DFT results

Calculations on Sn4S6SeTe in R3m with DFT (PBEsol) yield an energy of formation of -0.38 eV per atom.

With HSE06 hybrid DFT, we obtain for SrSiVSbO8 in P3 (remark: doubtful: it includes the strain energy of another functional's geometry) an energy of formation of -2.27 eV per atom.

With AM05, we obtain for Cs2BaPb2Te4 in C2/m (remark: doubtful: it includes the strain energy of another functional's geometry) an energy of formation of -1.00 eV per atom.

With r2SCAN+D3(BJ), we obtain for TiVHf2S8 in P-3m1 an energy of formation of -1.57 eV per atom.

With r2SCAN meta-GGA, we obtain for Mg3GeO in Pm-3m an energy of formation of -1.20 eV per atom.

With N12, we obtain for RuPN in P21/c (remark: doubtful: it includes the strain energy of another functional's geometry) an energy of formation of -0.04 eV per atom.

With HSE06 hybrid DFT, we obtain for Mg2LaSi2 in P4/mmm (remark: doubtful: it includes the strain energy of another functional's geometry) an energy of formation of -0.54 eV per atom.

Calculations on AuScSe2 in P3m1 with r2SCAN meta-GGA yield an energy of formation of -1.09 eV per atom.

With r2SCAN meta-GGA, we obtain for Si3GeC4 in Cm (ordered Cm structure with 42% unlike-atom pairs) an energy of formation of -0.18 eV per atom.

With SCAN, we obtain for Pb5CdSe6 in C2/m (remark: doubtful: it includes the strain energy of another functional's geometry) an energy of formation of -0.59 eV per atom.

With revTPSS, we obtain for Ti3N2 in R-3c (remark: doubtful: it includes the strain energy of another functional's geometry) an energy of formation of -1.52 eV per atom.

Calculations on L10 iron platinum in P4/mmm with r2SCAN meta-GGA yield an energy of formation of -0.34 eV per atom. In the lab, it shows a formation enthalpy of -45.9 kJ/mol, or -0.238 eV per atom (give or take 0.02).